SCC-DFTB (tight binding) gives beta-tin silicon (I4_1/amd) a bulk modulus B of 147 GPa. In experiments on Si (cubic diamond, Fd-3m), the bulk modulus is 98 GPa (298 K).
PW91 gives MgSn3O4 (magnesium tin oxide) (Pm) a CBM effective mass of 0.93 m_e.
GGA-PBEsol gives intermetallic MnFe7 (Cmmm) a first-shell Mn bond distance (max.) of 2.408 Å.
PET-OMAD-S (machine-learned potential) predicts that intermetallic NbTi (Pm-3m) has a longitudinal sound velocity v_l (polycrystalline) of 4.129 km s⁻¹, a polycrystalline shear wave velocity of 0.538 km s⁻¹ and a θ_D^el of 71.57 K. Experiment gives Ti0.5Nb0.5 (alloy, Im-3m) a Debye temperature of 236 K (calorimetric, low-temperature specific heat).
r²SCAN gives intermetallic CuNi (P4/mmm) (remark: doubtful: it includes the strain energy of another functional's geometry) an E_form of 0.02 eV per atom.
PBE+D4 predicts that w-BN (P63mc) (-1.2% biaxial strain in the (0001) plane) has a volume of 5.8 Å³/atom. Measurements on unstrained BN (F-43m) find a volume of 5.91 Å³/atom (diffraction).
GGA-PBEsol predicts that Si2CGe (Cm) (+1.2% shear deformation between [010] and [001]) has a ⟨d_NN⟩ of 2.026 Å, a shortest bond length from C to its first coordination sphere of 1.904 Å and a first-shell C bond distance (max.) of 1.996 Å.
GGA-PBEsol gives hcp Tc (P63/mmc) (+2.4% uniaxial strain along [1-100]) (remark: doubtful) a strain energy of 8.676 meV/atom.
PBE+D3(BJ) gives Hf2Se3Te (P-3m1) an E_form of -1.20 eV per atom.
PBE0 predicts that PbTiO3 (lead titanate) (R3m) (using the BaTiO3 cell parameters) (remark: doubtful: the step to a band edge, which was taken from another method's bands, may not hold here) has a computed band-gap energy of 4.37 eV.
GGA-PBEsol gives Y3GeN3O2 (Fmm2) a CBM effective mass of 0.66 m_e.
DFT-LDA predicts that LiYZn6P5 (lithium yttrium zinc phosphide) (I4mm) (at p = 0.5 GPa) has a near-Fermi-level density of states (DOS, window half-width ≈ 0.4 eV) of 0.233 states/eV per atom.
DFT-LDA predicts that Al2B2N3P (Pmm2) (at 2 GPa) has a CBM effective mass of 0.41 m_e.
rev-vdW-DF2 predicts that CrSe2 (P-3m1) has a near-Fermi-level density of states (DOS, window half-width ≈ 0.2 eV) of 0.578 states/eV per atom, an average v_F of 3.708 10⁵ m/s, a spin polarization near E_F of 70.62 % and a maximum local spin moment of 2.478 Bohr magnetons.
DFT-LDA predicts that GeSiCSn (P3m1) (-0.8% uniaxial strain parallel to [11-20]) has a near-Fermi-level density of states (DOS, window half-width ≈ 0.2 eV) of 0.043 states/eV per atom, a strain energy of 0.719 meV/atom and a uniaxial stress σ (positive in tension) of -1.553 GPa.
GGA-PBEsol gives ZrTi5N6 (C2/m) (+0.5% uniaxial strain along [100]) a volume of 9.8 Å³/atom.
GGA-PBEsol gives Si5C4Ge (Cm) (-0.5% uniaxial strain parallel to [100]) a near-Fermi-level density of states (DOS, window half-width ≈ 0.2 eV) of 0.105 states/eV per atom, a strain energy of 0.394 meV/atom and a uniaxial stress σ (positive in tension) of -1.708 GPa.
GGA-PBE gives Co (cobalt) (Fd-3m) a lattice constant a of 6.503 Å, a density ρ of 8.542 g/cm³ and a ⟨d_NN⟩ of 2.431 Å. In the lab, Co (α, hcp, P63/mmc) shows a density of 8.9 g/cm³ (293 K).
EAM (force field) gives intermetallic Fe2PtNi (Cmmm) (remark: without LO-TO splitting) an ω_max(Γ) of 270 cm-1.
GFN1-xTB (tight binding) predicts that nevskite (bismuth monoselenide) (ε_biax = -4.5% in the (0001) plane) has a strain energy of 26.14 meV/atom and a half-trace of the in-plane stress tensor (compression negative) of -3.585 GPa.
AM05 predicts that B2 cesium chloride (ε_biax = +1.5% in the (001) plane, all other strains zero) has a computed band-gap energy of 5.17 eV. Experimentally, unstrained CsCl (Pm-3m) has a band gap of 8.3 eV.
GGA-PBE predicts that Ge3Si7 (Cm) has a volume of 21.4 Å³/atom.
GGA-PBEsol predicts that Cd2HgZnS4 (P3m1) (P3m1 order with 10% unlike pairs) has a density ρ of 5.456 g/cm³, a ⟨d_NN⟩ of 2.457 Å, a lattice constant a of 4.043 Å and a unit-cell edge length c of 26.62 Å.
r2SCAN+D3(BJ) predicts that CuGaO2 (copper gallium oxide) (I4mm) (at p = 12 GPa) has a volume of 10.8 Å³/atom. Experiment gives CuGaO2 (R-3m) at ambient pressure a volume of 11.32 Å³/atom (diffraction).
r2SCAN+rVV10 predicts that Ga3V3P8 (gallium vanadium phosphide) (P-6) has a near-Fermi-level density of states (DOS, window half-width ≈ 0.4 eV) of 0.376 states/eV per atom.
HSE predicts that rhombohedral germanium telluride (at p = 2 GPa) has a computed band-gap energy of 0.70 eV. As measured, GeTe (R3m) at ambient pressure has an optical gap of 0.8 eV (crystalline, approximate absorption edge, probably Burstein-shifted above the true gap).
r²SCAN gives a freestanding sheet of TiS2 (titanium disulfide) (using the SnS2 cell parameters) a CBM depth below vacuum of 5.82 eV.
MACE-MPA-0 (machine-learned potential) predicts that Au2GaSn2Sb (P-4m2) has an isotropic shear modulus μ (Hill approximation) of 5.15 GPa, a VRH-averaged elastic modulus E of 15.07 GPa, an elastic tensor component C11 of 78.85 GPa, an elastic tensor component C12 of 67.19 GPa, an elastic tensor component C13 of 55.15 GPa and an elastic tensor component C33 of 93.04 GPa.
GGA-PBEsol gives Ga2S2Te (I4_1md) (ε_biax = -2.4% in the (001) plane) a hole effective mass m_h* harmonically averaged over directions of 0.444 m_e, a strain energy of 6.580 meV/atom and a half-trace of the in-plane stress tensor (compression negative) of -1.668 GPa.
GGA-PBEsol gives YNbO4 (P-4m2) (remark: doubtful) a hole effective mass m_h* harmonically averaged over directions of 1.340 m_e.
HSE06@PBE gives Sn3S2Se4 (P3m1) (+1.5% uniaxial strain parallel to [1-100]) a computed band-gap energy of 1.23 eV.
PET-MAD-S 1.6+D3(BJ) (machine-learned potential) gives CdMgSSe (P3m1) a volume of 25.3 Å³/atom.